Calculated properties

sulvanite-type Cu3NbS4 by PBE0 -> volume 22 Å³/atom; vs lab value: volume 20.80 Å³/atom (294 K, diffraction)
AgAsSe2 (R-3m, #166) by revPBE -> volume 22 Å³/atom; vs lab value: volume 22.54 Å³/atom (diffraction)